r2SCAN0 gives CaO (space group Pm-3m) a calculated minimum direct energy gap of 5.93 eV, a crystallographic density Dx of 3.86 g/cm³ and an E_compound − E_competing phases of 486 meV atom⁻¹. Experimentally, CaO (Fm-3m) has a density of 3.32 g/cm³ (theoretical density). Experimentally, CaO (phase not stated) has a smallest direct gap of 6.93 eV (85 K, from exciton states).
HSEsol gives hexagonal ZnTe (space group P6_3mc, #186) a calculated minimum direct energy gap of 2.26 eV, a crystallographic density Dx of 5.72 g/cm³ and an E_compound − E_competing phases of 5 meV atom⁻¹. When ZnTe (F-43m) is measured, the density is 5.64 g/cm³ (300 K). When ZnTe (P63mc) is measured, the band gap is 2.3 eV (nanostructure, micro-photoluminescence of single nanowires at room temperature).
HSE06 gives orthorhombic La2Se2S (space group Pnma, #62) a calculated minimum direct energy gap of 1.40 eV, a crystallographic density Dx of 5.74 g/cm³ and an E_compound − E_competing phases of 3 meV atom⁻¹.
HSE06 gives PbBrF (space group P4/nmm) a calculated minimum direct energy gap of 3.50 eV.
HSE06 gives rhombohedral Sc3RhO6 (space group R-3, #148) a calculated minimum direct energy gap of 3.87 eV.
r2SCAN+rVV10 gives orthorhombic CdV2O5 (space group Pmmn, #59) a calculated minimum direct energy gap of 1.06 eV.
HSE06 predicts that orthorhombic AgPdF3 (space group Imma, #74) has a calculated minimum direct energy gap of 3.41 eV.
HSE06 gives tetragonal Rb2Cu2TiS4 (space group P4_2/mcm, #132) a calculated minimum direct energy gap of 3.00 eV.
HSE06 gives monoclinic CsLuI2Cl2 (space group P2/c, #13) a calculated minimum direct energy gap of 4.68 eV.
r2SCAN+U predicts that monoclinic Li2CrO3 (space group P2_1/m, #11) has a calculated minimum direct energy gap of 1.96 eV.
r2SCANh gives rhombohedral Li5NCl2 (space group R-3m, #166) a calculated minimum direct energy gap of 3.32 eV, a crystallographic density Dx of 1.85 g/cm³ and an E_compound − E_competing phases of 0 meV atom⁻¹.
HSE06 predicts that hexagonal CsCl (space group P-6m2, #187) has a calculated minimum direct energy gap of 6.23 eV. When CsCl (CsCl type, Pm-3m) is measured, the band gap is 8.3 eV (mostly low-temperature values).
HSE06 predicts that ullmannite-type BiIrTe has a calculated minimum direct energy gap of 1.26 eV.
HSE06 gives rhombohedral PbGeF6 (space group R-3, #148) a calculated minimum direct energy gap of 6.96 eV, a crystallographic density Dx of 4.71 g/cm³ and an E_compound − E_competing phases of -61 meV atom⁻¹.
HSEsol predicts that rhombohedral KNa2BiCl6 (space group R3, #146) has a calculated minimum direct energy gap of 5.11 eV, a calculated SOC-corrected band gap of 4.03 eV, a crystallographic density Dx of 2.97 g/cm³ and an E_compound − E_competing phases of 7 meV atom⁻¹.
r2SCAN+rVV10 gives orthorhombic CdGeSeBr2 (space group Cmc2_1, #36) a calculated minimum direct energy gap of 2.34 eV.